Simulation summary

PdSi (P4/nmm), (100) surface, 13.6 Å film by LDA -> work function 4.98 eV
NaMgAs (P4/nmm), neutral As interstitial, 48-atom cell, from the pure elements by AM05 (remark: doubtful: it includes the strain energy of another functional's geometry) -> formation energy 1.90 eV
CsVBr3 (P63/mmc, No. 194) by r2SCAN+D3(BJ) (remark: not the ground state) -> largest spin moment on one atom 2.576 μB; vs expt.: ordered moment = 1.8 μB (CsNiCl3 type, for V, extrapolated to 0 K, neutron diffraction)
AlB6N7 (R3), C substituting for N (site 2 of 3), 1 in 28 by HSE06@PBE (remark: doubtful) -> theoretical widest gap near the Fermi level 2.338 eV
ordered In0.5Al0.5P0.5As0.5 (P3m1, No. 156), neutral P vacancy (VP), 36-atom cell by PBEsol -> mean outward shift of the defect site's first shell of neighbours -0.190 Å, largest shift of a host atom 1.044 Å
HfZrTiN3 (P3m1, No. 156), neutral Ti-on-Zr antisite (TiZr), 24-atom cell by PBEsol -> mean outward shift of the defect site's first shell of neighbours -0.053 Å, largest shift of a host atom 0.064 Å
Pt, neutral N interstitial (N_i), 27-atom cell by PBE -> density of states within about 0.4 eV of the Fermi level 1.231 states/eV per atom
Ir2P, (111)-oriented film, about 10 Å thick, with Co for the outermost Ir by PBE -> mean distance to the nearest neighbour 2.369 Å, height between the outermost atoms 7.375 Å, distance from a replaced site to the nearest atom of the rest of the film 2.337 Å
WMoNi4 (C2/m), (100) surface, 3.8 Å film by PBEsol -> mean distance to the nearest neighbour 2.553 Å, distance between the film's outermost nuclei 2.556 Å, shortest distance between two atoms 2.547 Å
HfSiC2 (R3m, No. 160), Si-site B (BSi), 1 in 7 by r2SCAN -> lattice constant a 3.284 Å, lattice constant c 16.50 Å, mean distance from the doped site to its 4 nearest neighbours 1.839 Å, change in volume per atom -1.929 %
Pb3SiGe2Cl18 (R32, No. 155) by MACE-MPA-0+D3(BJ) (machine-learned potential) -> highest zone-centre vibration of the computed cell 359.6 cm⁻¹
α-Zr(0001) surface, 15.4 Å film by EAM (force field) -> surface energy 1.53 J/m²; vs expt.: Zr (α (hcp), P63/mmc): mean surface energy = 1.9 J/m²
YSc5N6(1 0 0) surface (C2/m, No. 12), 13.8 Å film by PBE -> electron affinity 3.71 eV
ordered PbGeS1.5Te1.5 (Cm, No. 8) by LDA -> mean distance from S to its nearest neighbour 2.441 Å
Mg2SiO4 (Fd-3m, No. 227) by rigid-ion Morse (force field) -> longitudinal speed of sound in a polycrystal 9.540 km/s, transverse speed of sound in a polycrystal 5.351 km/s, elastic Debye temperature 832.0 K; vs expt.: longitudinal speed of sound = 9.79 km/s (spinel, 298 K, isotropic aggregate (VRH)), transverse speed of sound = 5.77 km/s (ringwoodite (γ), single crystal, isotropic aggregate average), Debye temperature = 1019 K (spinel, calorimetric, from heat capacity at 350-700 K)
ordered In0.6Ga0.4P (I-4m2, No. 119) by r2SCAN+rVV10 -> formation energy -0.39 eV per atom
rutile (TiO2), Ti-site Bi (BiTi), 1 in 8 by PBE (remark: doubtful) -> net spin moment of the cell 0.500 μB, largest spin moment on one atom 0.126 μB
1T-SnS2 by LDA -> electron effective mass 0.37 electron masses
RhGe (Pnma), (001) surface, 9.7 Å film by LDA -> density of states within about 0.2 eV of the Fermi level 0.544 states/eV per atom
In2AlP2As (P3m1, No. 156) by PET-OMAD-S+D3(BJ) (machine-learned potential) -> volume 23.8 Å³ per atom
ordered Hf0.5Zr0.5O2(0 1 0) surface (Pmmn, No. 59), 8.9 Å film by PBE -> electron affinity 1.99 eV
Heusler MnFe2Al, neutral Fe-on-Mn antisite (FeMn), 32-atom cell, from the pure elements by PBE -> formation energy 0.32 eV
Ge3Si2C (Cm), Bi substituting for Ge (next to 1 C), 1 in 18 by PET-MAD-S 1.6 (machine-learned potential) -> substitution energy 1.90 eV
ordered Ge0.375Sn0.625 (Cm, No. 8) by SevenNet-l3i5 (machine-learned potential) -> volume 30.9 Å³ per atom
ordered GaSb0.75As0.25 (P-43m, No. 215) by PBE -> density of states within about 0.4 eV of the Fermi level 0.045 states/eV per atom, highest zone-centre vibration of the computed cell 220.1 cm⁻¹, energy of mixing from GaSb and GaAs in the F-43m structure 21.00 meV/atom
Fe3Co3O8 (R-3m, No. 166), Fe-site Ni (NiFe) (6-fold site), 1 in 6 by PBEsol (remark: doubtful) -> density of states within about 0.4 eV of the Fermi level 0.565 states/eV per atom, spin polarisation near the Fermi level -74.02 %, net spin moment of the cell 16 μB, largest spin moment on one atom 3.405 μB
chalcopyrite CuAlSe2 (I-42d) by PET-OMAD-S (machine-learned potential) -> shear modulus (Hill average) 26.76 GPa, Young's modulus (Hill average) 71.24 GPa, elastic constant C11 91.84 GPa, elastic constant C12 58.46 GPa, elastic constant C13 60.12 GPa, elastic constant C33 91.32 GPa
silver subfluoride (Ag2F), (10-10) slab, 7.6 Å film by r2SCAN+D3(BJ) -> theoretical band gap 0.00 eV; vs expt.: bulk Ag2F (P-3m1): band gap = 0 eV (a metal, no gap)
Cd2SeTe (P3m1), (11-20) surface, 8.9 Å film by GLLB-SC -> theoretical smallest direct gap 2.728 eV
α-cristobalite SiO2 (P41212, No. 92), neutral O self-interstitial (O_i), 24-atom cell, O-rich by PBE+D3(BJ) (remark: doubtful: it includes the strain energy of another functional's geometry) -> formation energy 1.77 eV
CoPtCu (P3m1) by MACE-MPA-0 (machine-learned potential) -> elastic constant C44 58.56 GPa, Poisson's ratio (Hill average) 0.324
Hf3S5Te (Cm, No. 8), 2D sheet, 2 layers by r2SCAN+rVV10 (remark: doubtful) -> ionization energy 5.12 eV